matlockite-type SrFBr, sheared by +1.8% between the [001] and [110] axes by PBEsol -> hole mass (harmonic mean over directions) 1.117 m_e, energy relative to the unstrained cell 0.602 meV/atom, shear stress 0.505 GPa
Sr2PtO2S2 (space group Imm2) by PBE (remark: doubtful) -> density of states within about 0.2 eV of the Fermi level 0.124 states/eV per atom
GeSi4C5 (space group P3m1), +1% biaxial strain in the (0001) plane, other dimensions held by PBE+D3 -> hole mass (harmonic mean over directions) 0.584 m_e
zincblende cadmium sulfide, +1.5% isotropic strain within the (110) plane by PBEsol (remark: doubtful) -> mean electronic relative permittivity 6.539, long-wavelength refractive index (mean over directions) 2.557; vs experiment: unstrained CdS (hawleyite, F-43m): refractive index = 2.5 (at 589 nm); unstrained CdS (zincblende, F-43m): electronic permittivity = 5.27
Bi₂Na₃ (space group C2/c), uniaxial strain ε = +2.4% along [100] by PBEsol -> volume 30.1 Å³/atom
magnesium germanium arsenide (space group P3m1) by HSE06 -> calculated band gap 0.00 eV
CdI2-type hafnium disulfide, -2% isotropic strain within the (0001) plane by PBE+D3(BJ) -> lowest optical phonon at the zone centre (negative if imaginary) 154.3 cm⁻¹, mean electronic relative permittivity 9.803, long-wavelength refractive index (mean over directions) 3.131; vs experiment: unstrained HfS2 (P-3m1): electronic permittivity = 6.3 (in the basal plane, FTIR micro-reflectance), refractive index = 2.49
SnWO5 (space group Pm) by PBE (remark: doubtful) -> hole mass (harmonic mean over directions) 2.049 m_e
Ta₂SrBaO₆ (space group P4/mmm) by TPSS -> volume 13.6 Å³/atom
cubic ZrO2 (space group Fm-3m), at 1.5 GPa by HSE06@PBE -> calculated band gap 5.35 eV; vs experiment: ZrO2 (cubic fluorite, Fm-3m) at ambient pressure: band gap = 5.8 eV (indirect)
TiGeSi (space group Fdd2), under 4.5 GPa by r2SCAN+rVV10 -> density of states within about 0.2 eV of the Fermi level 0.337 states/eV per atom
hexagonal close-packed niobium by LDA -> density 8.758 g/cm³, mean distance to the nearest neighbour 2.808 Å, lattice constant a 2.808 Å, lattice constant c 5.158 Å, mean distance from the Nb site to its 12 nearest neighbours 2.927 Å; vs experiment: Nb (Im-3m): density = 8.55 g/cm³ (annealed sheet)
Zr₂Cr₂Mg₂O₉ (space group P3̄c1) by r2SCAN -> net magnetic moment 0.00 μB/atom
Cr₆Na₂O₁₃ (space group C2/m) by r2SCAN -> largest spin moment on one atom 2.430 μB
Sc₄N₃F₃ (space group C2), uniaxial strain ε = +1% along [100] by PBEsol -> volume 12.7 Å³/atom
Nb₃TaSi₃Ge (space group Pm) by PET-MAD-S 1.6 (machine-learned potential) -> volume 16.3 Å³/atom
Mn3SO6 (space group R3) by PBE (remark: doubtful: it includes the strain energy of another functional's geometry) -> formation energy -1.15 eV/atom
AlFeBi₂O₆ (space group P4/mmm) by LAK -> density of states within about 0.2 eV of the Fermi level 0.078 states/eV per atom, spin polarisation near the Fermi level -11.47 %
Li8HfO6 (space group R-3), +2% biaxial strain in the (0001) plane, other dimensions held by PBEsol -> hole mass (harmonic mean over directions) 1.213 m_e, energy relative to the unstrained cell 5.204 meV/atom, mean in-plane stress, positive in tension 4.460 GPa
Pd₄GeSi₃ (space group Pm) by SevenNet-l3i5 (machine-learned potential) -> shear modulus (Hill average) 32.36 GPa, Young's modulus (Hill average) 90.39 GPa, Poisson's ratio (Hill average) 0.397, longitudinal speed of sound in a polycrystal 4.925 km/s, transverse speed of sound in a polycrystal 2.039 km/s, elastic Debye temperature 275.3 K
hexagonal nickel selenide (space group P6₃/mmc), ε_biax = +2% in the (112̄0) plane, all other strains zero by LDA -> mean distance to the nearest neighbour 2.463 Å, shortest distance from Ni to its first shell of neighbours 2.463 Å, longest distance from Ni to its first shell of neighbours 2.571 Å
Cd₂AsCl (space group P3m1), +1.2% isotropic strain within the (0001) plane by PW91 -> energy relative to the unstrained cell 1.805 meV/atom, mean in-plane stress, positive in tension 0.884 GPa
ZrSeTe (space group P6̄m2) by PBE+D3(BJ) -> volume 26.7 Å³/atom
In2GaAlS6 (space group P-6m2), at 1.5 GPa by HSE06@PBE -> calculated smallest direct gap 1.327 eV